Calculated properties

| Compound | Space group | System | observed | Theory | Computed Eg^dir [eV] |
|---|---|---|---|---|---|
| ordered Ge0.8Si0.2(0 0 1) surface | I41/amd, no. 141 | 14.0 Å film, hydrogen-capped | Ge0.8Si0.2 (hexagonal (lonsdaleite, 2H) random alloy, P63/mmc): band gap = 0.57 eV (nanostructure, 4 K, photoluminescence) | HISS | 1.834 |